Compound; Space group; System; Method; Remark; Result; measured
Hf2TiS6; P-3m1; -1% (0001) biaxial strain; rVV10; -; average volume per atom 21.4 Å^3/atom; -
TlVF6; R-3m; -; rVV10; -; B_0 26 GPa; -
Ni2AuSn2; P3m1; under 6 GPa; BLYP; -; calculated E_g 0.00 eV; -
MgZn5S4Se2; P3m1; -1% biaxial strain in the (0001) plane; r2SCAN; -; relative change in the (0001) interplanar spacing 0.616 %; -
CsRbGa2S4; C2; -; PBEsol; -; "average ε_∞ 3.921; polarization-averaged long-wavelength refractive index 1.980"; -
MgZn2O3; P-3m1; -; DD-r²SCANH; -; calculated E_g 4.66 eV; MgZn2O3 (alloy, P63mc): band gap 3.99 eV (film, optical transmission)
CsAuS3; C2/c; -; PBEsol; without LO-TO splitting; highest-frequency Γ mode without LO–TO splitting 420 cm^-1; -
PtS2; Fd-3m; -; PBEsol; -; average volume per atom 20.6 Å^3/atom; PtS2 (P-3m1): volume 18.26 Å³/atom (diffraction)
NaLi2Sb; Amm2; -; PBEsol; without LO-TO splitting; highest-frequency Γ mode without LO–TO splitting 402 cm^-1; -
GeSiC2; P-6m2; uniaxial ε_[11-20] = +1%, ε_⊥ = 0; GFN1-xTB (tight binding); -; "energy difference ΔE with respect to the unstrained lattice 2.132 meV per atom; tension-positive uniaxial stress 3.721 GPa"; -
hexagonal ZnTe; P63mc; -; r2SCAN; doubtful: the differences between the cells may be largely numerical noise or rounding; "lattice thermal conductivity at room temperature, averaged over x, y and z 17.63 W/m·K; lattice contribution to the thermal conductivity normal to the c axis at room temperature 17.48 W/m·K; c-axis κ_lat at room temperature 17.94 W/m·K; lattice thermal conductivity (κ_xx + κ_yy + κ_zz)/3 at room temperature with one isotope per element 18.29 W/m·K"; "ZnTe (F-43m): thermal conductivity 0.18 W/(cm K) (300 K, lattice part), thermal conductivity 18 W/(m K) (300 K); ZnTe (cubic, F-43m): thermal conductivity 0.18 W/(cm K) (300 K)"
RbKNaP; P63mc; -; HSE06; without LO-TO splitting; highest-frequency Γ mode without LO–TO splitting 181 cm^-1; -
Zr3Ge; Pm-3m; -; r²SCAN+rVV10; -; average volume per atom 20.2 Å^3/atom; -
Ca4NPTe; Cmcm; -; SOGGA11; -; calculated lowest direct bandgap 1.213 eV; -
TiV2Co6Sn3; Immm; -; r2SCAN; -; "lattice constant a 4.233 Å; b lattice parameter 6.039 Å; lattice constant c 12.71 Å; density ρ 8.790 g/cc; mean NN distance 2.590 Å; d_min(Sn–first shell) 2.587 Å"; -
TaZr2SiC4; P3m1; under 4.5 GPa; HSE12s; -; average volume per atom 13.8 Å^3/atom; -
Au4Pb4BiSb3; P-43m; -; HSE06; -; B_0 67 GPa; -
Sr2IrH5; I4mm; -; PET-OMAD-S (machine-learned potential); without LO-TO splitting; highest-frequency Γ mode without LO–TO splitting 1938 cm^-1; -
AlPbO3; P-31m; uniaxial strain ∥ [11-20]: +1%; AM05; -; calculated lowest direct bandgap 0.316 eV; -
ZrNi2Si2; I4/mmm; keeping the TaNi2Si2 lattice; PET-OMat-S (machine-learned potential); without LO-TO splitting; highest-frequency Γ mode without LO–TO splitting 519 cm^-1; -
Nb2Ni; Fmmm; -; RPA@r²SCAN; -; ΔE_f -0.10 eV/atom; -
Bi4S4I3Cl; Cm; -; PBEsol+D3(BJ); -; calculated E_g 1.45 eV; -
Ca3NF3; Pm-3m; -; PBEsol; -; m_e* 0.47 m_0; -
AlNbO4; Pnc2; -; r²SCAN+D3(BJ)-ATM; without LO-TO splitting; highest-frequency Γ mode without LO–TO splitting 888 cm^-1; -
FeGe2; P42/mnm; -; PBE0; -; calculated E_g 1.37 eV; FeGe2 (I4/mcm): band gap 0 eV (metallic, no gap)
CoAuCu; P3m1; +2% biaxial strain in the (11-20) plane; r2SCAN; -; average volume per atom 14.1 Å^3/atom; -
Mg2Hg2S3Te; Cmmm; -; AM05; -; ΔE_f -0.64 eV/atom; -
Cr2Mn3Al; P4/mmm; +3% biaxial strain parallel to (001), zero out-of-plane strain; r2SCAN; -; calculated E_g 0.00 eV; -
ZrTiGe; I4/mmm; -; HSE06; doubtful: it includes the strain energy of another functional's geometry; energy per atom referenced to the P-62m structure 45.81 meV per atom; -
Ti8PbGe3; Imm2; at 7.5 GPa; r2SCAN; -; softest optical mode frequency at q = 0 (negative if unstable) 101.3 cm^-1; -
Au2AgSn; P4/mmm; -; SCAN; -; "density of states within about 0.2 eV of the Fermi energy 0.271 states/eV per atom; mean Fermi speed 10.38 10⁵ m/s"; -
Ti2W; I4/mmm; -; r2SCAN; -; "lattice constant a 3.223 Å; lattice constant c 9.571 Å; density ρ 9.340 g/cc; mean NN distance 2.707 Å; d_min(Ti–first shell) 2.707 Å; longest Ti bond length in the first coordination shell 3.325 Å"; -